DFT results

CaNaSbCl<sub>6</sub> (P312); BLYP; theoretical band gap: 3.27 eV
1T-ZrTe2 (P-3m1), +1.6% uniaxial strain along [1-100]; HSE06+D3(BJ); theoretical band gap: 0.00 eV
Sn<sub>2</sub>MnMo<sub>3</sub>C<sub>2</sub> (P3m1), in the Mo<sub>3</sub>MnGa<sub>2</sub>C<sub>2</sub> lattice; r2SCAN meta-GGA; theoretical band gap: 0.00 eV
C<sub>10</sub>H<sub>10</sub>Cl<sub>2</sub>CdN<sub>6</sub>O<sub>2</sub> (P-1), P = 2 GPa; DFT-LDA; theoretical band gap: 2.21 eV
GeSi<sub>5</sub> (P-3m1); HSE06 hybrid DFT; theoretical band gap: 0.90 eV
AlGa<sub>3</sub>BAs<sub>5</sub> (R3m); N12 (remark: doubtful: the gap is so narrow that the bands may be crossed or inverted); theoretical band gap: 0.11 eV
InScC<sub>3</sub>N<sub>6</sub> (Cm); HSE06 hybrid DFT; theoretical band gap: 2.59 eV
HfZrPtS6 (Cm); DFT-LDA; theoretical band gap: 1.02 eV
matlockite-type BaFBr; HSEsol; theoretical band gap: 5.91 eV; vs experiment: optical gap = 7.6 eV (excitation spectrum threshold)
hexagonal close-packed argon; GW (G0W0@r2SCAN); theoretical band gap: 13.61 eV; vs experiment: Ar (solid, Fm-3m): band gap = 14.16 eV
indium monosulfide (InS) (Pnnm), +1.12% [010]/[100] shear strain; HSE06 hybrid DFT; theoretical band gap: 2.11 eV; vs experiment: unstrained InS (Pnnm): band gap = 1.9 eV (single crystal, 300 K, optical measurements)
MgSn2Se3 (C2/m), C2/m order; vdW-DF-cx; theoretical band gap: 0.55 eV